Computed values

Compound & Space group & Case & Method & Remark & Result & experimental value \\
\hline
Sn2GeSiO8 & I-4 & - & vdW-DF-cx & doubtful & directional harmonic mean hole mass ⟨1/m$_h$*⟩⁻¹ 6.914 m_e & - \\
GaAl$_2$As$_3$ & Imm2 & biaxially strained by +2% in the (001) plane & DFT-PBEsol & - & maximum first-shell As–neighbour separation r$_{max}$ 2.484 Å; ε$_{zz}$ (z normal to the (001) plane) -2.024 % & - \\
MoB2 & P63/mmc & - & DFT-r2SCAN & - & volume per atom 9.1 Å³ per atom & MoB2 (P6/mmm): volume = 8.14 Å³/atom (diffraction) \\
Cd5HgS2Se4 & P3m1 & - & Stillinger-Weber (force field) & - & bulk modulus B$_0$ 56 GPa & - \\
spinel trisilicon tetranitride & - & biaxially strained by -1.6% in the (110) plane & r²SCAN+D3(BJ) & - & average electron effective mass 0.39 m_e & Si3N4 (amorphous): electron mass = 0.5 m_e (film, approximate value) \\
LiMg$_2$ & P6$_3$/mmc & +1% strain applied along the [0001] axis & PET-OMat-S (machine-learned potential) & - & E$_{strain}$ 0.383 meV atom⁻¹; axial stress under uniaxial loading (tensile positive) 0.549 GPa & - \\
V$_3$Nb$_2$C$_5$ & I4/mmm & - & PET-MAD-S 1.6 (machine-learned potential) & - & formation enthalpy -0.57 eV atom⁻¹ & - \\
Sc$_2$AlN$_3$ & Immm & biaxially strained by +1% in the (001) plane & PW91 & - & calculated direct gap E$_g$,dir 1.662 eV & - \\
HfZr3Se8 & P-4m2 & - & DFT-r2SCAN & - & calculated direct gap E$_g$,dir 0.678 eV & - \\
CuCNTe & R3m & - & PBEsol+U & - & directional harmonic mean hole mass ⟨1/m$_h$*⟩⁻¹ 0.319 m_e & - \\
Ga3AlN4 & P3m1 & -0.5% biaxial strain in the (10-10) plane & HSE06@PBE & - & calculated E$_g$ 3.69 eV & Ga3AlN4 (alloy, P63mc): band gap = 3.95 eV (film, 106 nm, 300 K, spectroscopic ellipsometry) \\
ReSTe & R3m & P = 3 GPa & PBE+D3(BJ) & - & density of states within about 0.2 eV of the Fermi energy 0.696 states/eV per atom; Fermi velocity averaged over the Fermi surface 3.492 10⁵ m/s & - \\
SiO$_2$ (silicon(IV) oxide) & Fddd & +2.4% strain applied along the [001] axis & DFT-PBEsol & - & maximum first-shell O–neighbour separation r$_{max}$ 1.629 Å; average strain perpendicular to the loading direction -0.971 % & - \\
Cu2NiO4 & Imma & - & DFT-PBE & - & calculated E$_g$ 0.00 eV & - \\
HgBe$_3$S$_2$Se$_2$ & Pmm2 & biaxially strained by -1% in the (010) plane & DFT-PBEsol & - & average electron effective mass 0.26 m_e & - \\
Co$_7$Pd$_3$ & P3m1 & - & DFT-PBE & - & net magnetization 1.31 μB per atom & - \\
BaPbHf$_2$O$_6$ & P4/mmm & biaxially strained by -3% in the (001) plane & HSE06@PBE & - & calculated E$_g$ 4.72 eV & - \\
ZrSi$_3$C$_4$ & Pmm2 & in the unit cell of GeSi$_3$C$_4$ & vdW-DF & - & density of states within about 0.2 eV of the Fermi energy 0.158 states/eV per atom & - \\
MgSr$_2$TeO$_6$ & Fm$\bar{3}$m & in the unit cell of MgBa$_2$TeO$_6$ & DFT-PBE & - & calculated direct gap E$_g$,dir 1.724 eV & - \\
Ta$_2$Nb$_2$AsP$_3$ & C2 & -2% strain applied along the [010] axis & DFT-PBEsol & - & maximum first-shell P–neighbour separation r$_{max}$ 2.553 Å; average strain perpendicular to the loading direction 0.514 % & - \\
ordered AgSn$_{0.5}$Si$_{0.5}$ & Pmn2$_1$ & - & DFT-r2SCAN & - & calculated E$_g$ 0.00 eV & - \\
PbZrO$_2$Se & P4mm & biaxially strained by -2% in the (100) plane & PBE0@PBE & - & calculated direct gap E$_g$,dir 3.946 eV & - \\
Sr$_2$GaVO$_6$ & Fm$\bar{3}$m & - & DFT-PBE & - & volume per atom 11.7 Å³ per atom & - \\
Hg6Si2O7 & C2/m & - & PBE+D3(BJ) & - & minimum distance from Si to its nearest neighbors 1.629 Å; maximum first-shell Si–neighbour separation r$_{max}$ 1.659 Å & - \\